DFT results

We ran DFT (PBEsol) on CaFe$_4$Sb$_{12}$ skutterudite and found that its mass per unit volume is 7.689 g/cm³, its ⟨d$_{NN}$⟩ is 2.569 Å, its a-axis lattice constant is 9.065 Å and its mean distance d$_{avg}$ of the 12 nearest atoms from the Ca site is 3.368 Å. When CaFe4Sb12 (Im-3) is measured, a = 9.156 Å (powder X-ray diffraction).
When δ-molybdenum mononitride (space group P6$_3$mc, No. 186) (-3% uniaxial strain along [1-100]) is calculated with optB86b-vdW, the calculated energy band gap is 0.0 eV. Measurements on unstrained MoN (P63mc) find a band gap of 0 eV (a metal, no gap).
We ran DFT (PBEsol) on IrCu (space group P6$_3$/mmc, No. 194) and found that its mass per unit volume is 16.36 g/cm³, its ⟨d$_{NN}$⟩ is 2.617 Å, its a-axis lattice constant is 2.660 Å, its c lattice constant is 8.474 Å and its mean distance d$_{avg}$ of the 12 nearest atoms from the Ir site is 2.638 Å.
When ScBiO$_2$Te (space group I4mm, No. 107) is calculated with MACE-MPA-0 (machine-learned potential) (remark: without LO-TO splitting), the highest Γ-point phonon frequency is 456 cm-1.
We ran DFT (PBE) on WMoAl10 (space group P312) and found that its atomic volume is 15 Å3/atom.
We ran SCAN on Ti$_4$CdAlC$_2$ (space group P$\bar{6}$m2, No. 187) and found that its calculated energy band gap is 0.0 eV.
When rutile titania (space group P4$_2$/mnm, No. 136) (+0.5% biaxial strain in the (001) plane) is calculated with DFT (PBEsol), the orientationally averaged electronic relative permittivity ε$_r$,∞ is 7.930 and the n$_∞$ (orientational average) is 2.816. When unstrained TiO2 (rutile, P42/mnm) is measured, the electronic permittivity is 7.37 (weighted mean over directions) and the refractive index is 2.58 (single crystal, at 633 nm).
We ran PET-OMAD-S+D3(BJ) (machine-learned potential) on CuAu-ordered Ga$_2$PAs and found that its polycrystalline shear modulus in the Voigt-Reuss-Hill approximation is 39.76 GPa, its VRH Young's modulus is 101.5 GPa, its C$_{11}$ is 137.7 GPa, its C$_{12}$ is 30.02 GPa, its C$_{13}$ is 57.98 GPa and its C$_{33}$ is 111.3 GPa.
When Fe$_2$PtNi (space group Pmmm, No. 47) is calculated with MACE-MPA-0 (machine-learned potential), the polycrystalline shear modulus in the Voigt-Reuss-Hill approximation is 78.46 GPa, the VRH Young's modulus is 206.8 GPa, the isotropic Poisson ratio (VRH) is 0.318, the isotropic aggregate V$_P$ is 4.990 km/s, the isotropic aggregate V$_S$ is 2.580 km/s and the Debye temperature from elastic wave velocities is 366.9 K.
When Ni$_3$Cu$_5$ (space group P2/m, No. 10) is calculated with SevenNet-0 (machine-learned potential), the polycrystalline shear modulus in the Voigt-Reuss-Hill approximation is 45.27 GPa and the VRH Young's modulus is 124.0 GPa.
When Ba2TiSnO6 (space group Pmm2) (+1% uniaxial strain along [001]) is calculated with DFT (PBE), the atomic volume is 14 Å3/atom.
We ran optB86b-vdW on cubic perovskite lanthanum aluminum oxide and found that its formation energy per atom is -3.6 eV/atom. When La2Al2O6 (R-3c) is measured, the formation enthalpy is -3588 kJ/mol, or -3.7185 eV/atom (298 K).
When H$_4$NF-I (+6.75% shear strain between [1-100] and [0001]) is calculated with HSE06@PBE, the calculated min. direct gap is 8.227 eV.
When CuZn$_2$ScSe$_4$ (space group I$\bar{4}$2m, No. 121) (-1% biaxial strain in the (001) plane) is calculated with optB86b-vdW, the strain energy E$_s$ is 0.769 meV atom⁻¹ and the average in-plane normal stress (+ tensile, − compressive) is -0.505 GPa.
When GaPSe$_4$ (space group I$\bar{4}$, No. 82) is calculated with GLLB-SC, the hole effective mass (harmonic mean over directions) is 0.810 m0.
We ran PET-OMAD-S+D3(BJ) (machine-learned potential) on HfZrSe4 (space group P-3m1) (+2% biaxial strain in the (0001) plane) (remark: without LO-TO splitting) and found that its highest Γ-point phonon frequency is 260 cm-1.